DFT results

- cuprite Cu₂O, (111) biaxial strain, ε = -1.5%: r²SCAN volume per atom 12.8 Å³ per atom [experiment: unstrained Cu2O (Pn-3m): volume = 12.96 Å³/atom (diffraction)]
- monoclinic PdSeO₄ (space group No. 15): GGA-PBEsol volume per atom 15.8 Å³ per atom